Calculated properties

We ran HSE06 on ZnInAsTe (Pmn21) and found that its calculated energy gap is 1.13 eV.

We ran r2SCAN+rVV10 on Mg2CdS3 (P-3m1) and found that its calculated energy gap is 2.27 eV.

When scheelite-type CaMoO4 (I41/a) is calculated with HSE06, the calculated energy gap is 4.86 eV. Measurements on CaMoO4 (I41/a) find a band gap of 4.76 eV (single crystal, optical absorption edge).

We ran r2SCAN on La₃Si₂O (C2/c, no. 15) and found that its calculated energy gap is 0.00 eV.

When Sr₂SCl₂ (P3̄m1, no. 164) is calculated with HSE06+D3, the calculated energy gap is 4.86 eV.

When Sr2InTaO6 (I4/m) is calculated with DD-r2SCANH with spin-orbit coupling, the calculated energy gap is 6.98 eV. When Sr2InTaO6 (P21/c) is measured, the band gap is 3.84 eV (powder, diffuse reflectance).

We ran r2SCAN on CaLaMgTaO6 (P21) and found that its calculated energy gap is 4.82 eV.

We ran DD-r2SCANH on LiSiS₂ (P2/m, no. 10) and found that its calculated energy gap is 3.53 eV.

We ran r2SCANh on Rb₂Ge₂S₅ (C2/c, no. 15) and found that its calculated energy gap is 3.61 eV.

When CuIn₃Sb₂Te₂ (P4̄m2, no. 115) is calculated with HSE06, the calculated energy gap is 0.51 eV.

When Ra3Co(CN)3 (P63/m) is calculated with HSE06, the calculated energy gap is 1.05 eV.

We ran HSE06 on weberite-type Y₃TaO₇ (C222₁, no. 20) and found that its calculated energy gap is 5.18 eV.

We ran HSE06+D3 on CdI2-type MgBr₂ and found that its calculated energy gap is 5.63 eV. Experimentally, it has a band gap of 8.2 eV.

We ran HSE06 on Mg2Al2S5 (P-3m1) and found that its calculated energy gap is 2.97 eV.

We ran HSE06 on alpha-Bi2O2(SeO3) (Aem2) and found that its calculated energy gap is 4.13 eV.

When BaLa2Cu2O6 (I4/mmm) is calculated with r2SCAN+U, the calculated energy gap is 1.25 eV.